Crystal	Space group	System	Theory	Remark	Result	measured
IrCo2Pt	C2/m	+2% biaxial strain in the (001) plane	PBEsol	doubtful	energy relative to the unstrained cell 13.40 meV/atom	-
TaNbC	P3m1	-	PET-OMAD-S (machine-learned potential)	-	bulk modulus 210 GPa	-
TiMoTe<sub>4</sub>	-	sheet	rev-vdW-DF2	doubtful	work function 5.09 eV	-
Ga<sub>6</sub>P<sub>5</sub>As	C222	-	GFN1-xTB (tight binding)	-	volume 22.7 Å³/atom	-
ordered Hf<sub>0.5</sub>Ti<sub>0.5</sub>VO<sub>4</sub>	Pm	+2.4% biaxial strain in the (010) plane, other dimensions held	PBEsol	-	largest spin moment on one atom 0.916 μB	-
tetragonal HgSc2S4	P-42m	-	LDA	-	hole mass (harmonic mean over directions) 1.460 m_e	-
Sr<sub>2</sub>TiRuO<sub>6</sub>	I4/m	-2.4% biaxial strain in the (100) plane	MACE-MPA-0 (machine-learned potential)	-	volume 12.2 Å³/atom	-
Bi<sub>2</sub>Te<sub>3</sub>	R-3m	-	LDA	-	calculated smallest direct gap 0.182 eV	smallest direct gap = 0.18 eV
Cu2SiO3	Cmc21	-	PBE	-	energy of formation -1.44 eV/atom	-
ordered Na<sub>0.8</sub>Li<sub>0.2</sub>F	I4/mmm	-	r2SCAN	-	energy of formation -2.96 eV/atom	-
B1 TlCl	-	-	HSEsol	-	calculated smallest direct gap 2.823 eV	TlCl (Pm-3m): smallest direct gap = 3.42 eV
KGaF<sub>4</sub>	I-4m2	-	B3LYP	-	calculated smallest direct gap 7.809 eV	-
ordered MoSe<sub>0.75</sub>Te<sub>1.25</sub>	Pm	-2% biaxial strain in the (001) plane	PBE	-	density of states within about 0.4 eV of the Fermi level 0.330 states/eV per atom	-
ordered Sn<sub>0.25</sub>Si<sub>0.25</sub>Ge<sub>0.5</sub>	P-4m2	-	GFN1-xTB (tight binding)	without LO-TO splitting	top optical phonon 334 cm-1	-
WCo3PtPd3	P-4m2	-	EAM (force field)	-	elastic constant C44 96.10 GPa; Poisson's ratio (Hill average) 0.400; longitudinal speed of sound in a polycrystal 4.661 km/s; transverse speed of sound in a polycrystal 1.901 km/s; elastic Debye temperature 267.7 K	-
Zr<sub>2</sub>CS MAX phase	-	-	PBEsol	-	density of states within about 0.2 eV of the Fermi level 0.193 states/eV per atom	-
Mo<sub>3</sub>Ni	Pm-3m	on the lattice of Fe3Ni	PBEsol	doubtful	density of states within about 0.2 eV of the Fermi level 0.534 states/eV per atom; Poisson's ratio (Hill average) 0.364; longitudinal speed of sound in a polycrystal 8.870 km/s; transverse speed of sound in a polycrystal 4.105 km/s; elastic Debye temperature 627.9 K	-
K<sub>4</sub>ZnBiAs	R3m	-0.5% biaxial strain in the (10-10) plane	PBE	-	energy relative to the unstrained cell 0.193 meV/atom; mean in-plane stress, positive in tension -0.150 GPa	-
Hf<sub>2</sub>MoN<sub>3</sub>	P-3m1	+2.4% biaxial strain in the (0001) plane	r2SCAN	-	volume 11.3 Å³/atom	-
rock-salt PbSe	Fm-3m	-	PBEsol	-	lattice constant a 6.102 Å; density 8.364 g/cm³; mean distance to the nearest neighbour 3.051 Å	a = 6.124 Å (cubic, 299 K), density = 8.1 g/cm³ (clausthalite, cubic, single crystal)
HgZn3S2Se2	Amm2	+1% biaxial strain in the (010) plane	PBEsol	-	volume 22.4 Å³/atom	-
CaSnO3	R-3	-	PBE	-	density 4.972 g/cm³; mean distance to the nearest neighbour 2.127 Å; lattice constant a 5.563 Å; lattice constant c 15.46 Å; mean distance from the Ca site to its 6 nearest neighbours 2.394 Å	a = 5.487, c = 15.287 Å (diffraction); CaSnO3 (perovskite type, Pnma): density = 5.572 g/cm³ (X-ray cell volume)
ZrSn<sub>3</sub>C<sub>4</sub>	P-43m	+1.5% uniaxial strain along [001]	SevenNet-0 (machine-learned potential)	-	energy relative to the unstrained cell 1.321 meV/atom; uniaxial stress, positive in tension 1.735 GPa	-
KLaNb<sub>2</sub>O<sub>6</sub>	P4/mmm	+5.4% shear strain between [001] and [100]	r2SCAN	-	density of states within about 0.2 eV of the Fermi level 0.288 states/eV per atom; energy relative to the unstrained cell 7.917 meV/atom; shear stress 3.664 GPa	-